Calculated properties

## ZnSn2Bi [R3m], (11-20) surface, 6.5 Å film
DFT (r2SCAN) results
γ_surf: 0.35 J/m²

## GaAl5 [P-3m1], neutral Al antisite on the Ga site, supercell size: 24 atoms, chemical potential limit: Ga-rich
DFT (PBEsol) results
formation enthalpy: -0.01 eV

## Hf2ZrSnS8 [C2/m]
r²SCAN+D3(BJ)-ATM+SOC results
volume per atom: 22.9 A^3/atom

## CsLa2CuSe4 [Cmcm], neutral La self-interstitial, supercell of 32 atoms
DFT (r2SCAN) results
remark: doubtful: the moment doesn't fit the electron count, so bands are partly filled on this k-mesh
total spin magnetic moment of the cell: 2.111 μB
highest spin magnetic moment among all atomic sites: 0.466 μB

## BaHAt [P4/nmm]
DFT (PBEsol) results
formation enthalpy: -1.25 eV/atom

## KInP2S7 [C2]
SCAN+rVV10 results
theoretical largest eigenvalue gap in the neighborhood of the Fermi level: 2.495 eV
theoretical energy of the lowest unoccupied state relative to the highest occupied state: 2.495 eV

## Rb2NaRhF6 [Fm-3m], (110) surface plane, thickness t = 12.0 Å
hybrid DFT (HSE06) results
average nearest-neighbor distance ⟨dNN⟩: 2.176 Å
slab thickness between the outermost nuclei: 11.59 Å
minimum interatomic distance: 1.937 Å

## calcia
TM results
theoretical largest eigenvalue gap in the neighborhood of the Fermi level: 3.603 eV
theoretical energy of the lowest unoccupied state relative to the highest occupied state: 3.603 eV
measured: band gap 7.0 eV

## Pd6Ag5Sn [P2/m], neutral vacancy on the Pd sublattice (next to 6 Ag, 4 Pd and 2 Sn), relative to the pure elements, supercell of 24 atoms
hybrid DFT (HSE06) results
remark: doubtful: it includes the strain energy of another functional's geometry
formation enthalpy: 1.24 eV

## Fe3Ga [I4/mmm]
DFT (PBEsol) results
DOS within ~0.4 eV of EF: 0.992 states/eV per atom
spin polarization near the Fermi level: -24.53 %
polycrystalline shear modulus in the Voigt-Reuss-Hill approximation: 73.43 GPa
Young's modulus E in the Hill approximation: 196.7 GPa
elastic stiffness coefficient c11: 366.5 GPa
elastic stiffness coefficient c12: 58.61 GPa

## BeCd3S4 [P-43m]
hybrid DFT (HSE06) results
theoretical largest eigenvalue gap in the neighborhood of the Fermi level: 2.751 eV
theoretical energy of the lowest unoccupied state relative to the highest occupied state: 2.751 eV

## LaYNiCu [Amm2], (010) surface plane, thickness t = 3.8 Å
DFT-LDA results
WF: 2.83 eV

## In2SnS5 [P1]
DFT-LDA results
theoretical largest eigenvalue gap in the neighborhood of the Fermi level: 1.345 eV
theoretical energy of the lowest unoccupied state relative to the highest occupied state: 1.345 eV

## Ti4W [P21/m], (001) surface plane, thickness t = 6.9 Å
DFT (PBEsol) results
γ_surf: 2.06 J/m²

## strontium yttrium oxide [Cmcm], Ba dopant on a Sr site, 1-in-4 replacement
optB86b-vdW results
remark: doubtful: it includes the strain energy of another functional's geometry
substitutional energy: 0.41 eV

## InGa2AlSe6 [C2/c], (001) surface plane, thickness t = 6.5 Å
DFT (r2SCAN) results
electron affinity χ: 4.31 eV